DFT results

Within PET-OMAD-S (machine-learned potential), D022 Al₃Nb is found to have a Hill shear modulus of 85.36 GPa, an E_VRH of 205.1 GPa, an elastic stiffness constant C11 of 211.2 GPa, an elastic stiffness constant C12 of 104.9 GPa, an elastic stiffness constant C13 of 35.81 GPa and an elastic stiffness constant C33 of 256.2 GPa. cubic Rb₂Se ((001) plane strained biaxially by +1.2%) was studied in DFT-PBEsol, where its Hill shear modulus equals 6.97 GPa, its E_VRH equals 18.00 GPa, its strain energy Es equals 1.066 meV/atom, its average of the two in-plane principal stresses (tension taken as positive) equals 0.347 GPa and its isotropic Poisson ratio (VRH) equals 0.292. Within PET-OMAD-S (machine-learned potential), NbTaC₂ (space group #123) is found to have a Hill shear modulus of 142.4 GPa, an E_VRH of 367.1 GPa, an elastic stiffness constant C11 of 471.3 GPa, an elastic stiffness constant C12 of 264.6 GPa, an elastic stiffness constant C13 of 132.9 GPa and an elastic stiffness constant C33 of 602.9 GPa. Within PET-OMAD-S (machine-learned potential), AlInSb₂ (space group #156) is found to have a Hill shear modulus of 22.27 GPa, an E_VRH of 57.56 GPa, an elastic stiffness constant C11 of 76.09 GPa, an elastic stiffness constant C12 of 33.51 GPa, an elastic stiffness constant C13 of 26.46 GPa and an elastic stiffness constant C33 of 90.56 GPa. Within DFT-PBEsol, Cs2SiF6 (space group Fm-3m) is found to have a Hill shear modulus of 6.99 GPa, an E_VRH of 18.64 GPa, an elastic stiffness constant C11 of 27.73 GPa, an elastic stiffness constant C12 of 13.89 GPa and an elastic stiffness constant C44 of 7.04 GPa. Experimentally, CdTe (F-43m) has a shear modulus of 13.9 GPa (polycrystal), a Young's modulus of 37 GPa (zincblende), a C11 of 53.51 GPa (zincblende, 298 K), a C12 of 36.9 GPa (300 K), a C44 of 20.18 GPa (single crystal, 300 K) and a Poisson's ratio of 0.4. CdTe was studied in DFT-PBEsol, where its Hill shear modulus equals 13.89 GPa, its E_VRH equals 37.48 GPa, its elastic stiffness constant C11 equals 52.61 GPa, its elastic stiffness constant C12 equals 35.93 GPa, its elastic stiffness constant C44 equals 19.55 GPa and its isotropic Poisson ratio (VRH) equals 0.349. K₃CsBr₄ (space group #221) was studied in PET-OMAD-S (machine-learned potential), where its Hill shear modulus equals 6.92 GPa, its E_VRH equals 17.70 GPa, its largest normal-mode wavenumber at the simulation cell's Brillouin-zone center equals 118.6 1/cm, its energy of mixing ΔE_mix (reference states: KBr and CsBr, both in space group Fm3̄m) equals 27.63 meV/atom, its isotropic Poisson ratio (VRH) equals 0.278 and its speed of sound (longitudinal, polycrystalline) equals 2.720 km/s. AlGaN₂ (space group #166) was studied in DFT-PBEsol, where its Hill shear modulus equals 181.2 GPa, its E_VRH equals 437.2 GPa, its elastic stiffness constant C11 equals 541.5 GPa, its elastic stiffness constant C12 equals 124.7 GPa and its elastic stiffness constant C13 equals 77.06 GPa. When Mg2Si (Fm-3m) is measured, the shear modulus is 47.6 GPa (single crystal, isotropic average of measured single-crystal elastic constants), the Young's modulus is 117 GPa, the C11 is 121 GPa (single crystal, 298 K, adiabatic), the C12 is 22 GPa (300 K), the C44 is 46.4 GPa and the Poisson's ratio is 0.18. antifluorite Mg₂Si was studied in DFT-PBEsol, where its Hill shear modulus equals 46.69 GPa, its E_VRH equals 109.7 GPa, its elastic stiffness constant C11 equals 119.2 GPa, its elastic stiffness constant C12 equals 24.65 GPa, its elastic stiffness constant C44 equals 46.32 GPa and its isotropic Poisson ratio (VRH) equals 0.174. Within PET-OMAD-S (machine-learned potential), tetragonal PdO is found to have a Hill shear modulus of 33.97 GPa, an E_VRH of 95.41 GPa, an elastic stiffness constant C11 of 212.5 GPa, an elastic stiffness constant C12 of 98.88 GPa, an elastic stiffness constant C13 of 163.2 GPa and an elastic stiffness constant C33 of 325.2 GPa. Experimentally, CsI (Pm-3m) has a shear modulus of 7.37 GPa (CsCl type, 286 K, Hill average from single-crystal constants, ultrasonic pulse), a Young's modulus of 18 GPa (cubic, polycrystal, 293 K), a C11 of 24.5 GPa (CsCl structure, single crystal, 298 K, adiabatic, ultrasonic), a C12 of 6.7 GPa (300 K) and a C44 of 6.29 GPa (CsCl type, single crystal, 298 K, adiabatic). Within DFT (LDA), CsCl-type CsI is found to have a Hill shear modulus of 10.20 GPa, an E_VRH of 25.53 GPa, an elastic stiffness constant C11 of 29.87 GPa, an elastic stiffness constant C12 of 10.75 GPa, an elastic stiffness constant C44 of 10.65 GPa and a largest normal-mode wavenumber at the simulation cell's Brillouin-zone center of 77.88 1/cm. Within DFT-PBEsol, Mg₆Sb₃As (space group #8) is found to have a Hill shear modulus of 14.50 GPa, an E_VRH of 39.44 GPa, a largest normal-mode wavenumber at the simulation cell's Brillouin-zone center of 301.9 1/cm, an energy of mixing ΔE_mix (reference states: Mg₃Sb₂ and Mg₃As₂, both in space group P3̄m1) of 14.49 meV/atom, an isotropic Poisson ratio (VRH) of 0.359 and a speed of sound (longitudinal, polycrystalline) of 4.092 km/s.